DFT results

PBEsol run on MgZn5O6 (space group P3m1) finished: Hill shear modulus = 41.32 GPa, Young's modulus (Voigt–Reuss–Hill average) = 112.9 GPa, C11 = 201.1 GPa, C12 = 119.9 GPa, C13 = 104.7 GPa
PBE run on ordered KTa0.5Nb0.5O3 (space group P4/mmm), sheared by +3.6% between the [001] and [100] axes (remark: doubtful: it includes the strain energy of another functional's geometry) finished: strain energy per atom = 5.453 meV atom⁻¹
PBE run on InGaAs2 (space group P3m1) (remark: without LO-TO splitting) finished: top zone-centre optical mode = 233 1/cm
GW (G0W0 from LDA) run on 1T-HfS2 (space group P-3m1) finished: computed Eg = 1.86 eV; vs experimental value: band gap = 2.01 eV (CdI2-type layered hexagonal, single crystal, 300 K, optical absorption)
PBEsol run on Sc5AlN6 (space group R3) (remark: doubtful) finished: electron effective mass = 0.42 m0
SevenNet-l3i5 (machine-learned potential) run on NaCl-type lanthanum mononitride finished: volume per atom = 18.7 Å³ per atom; vs experimental value: volume = 18.50 Å³/atom (diffraction)
rev-vdW-DF2 run on MgCdGe2O4 (space group P4mm) finished: formation enthalpy = -1.41 eV/atom
rev-vdW-DF2 run on MnHfO2Br2 (space group Pmm2), +3.6% strain applied along the [010] axis finished: net spin moment = 0.00 μB per atom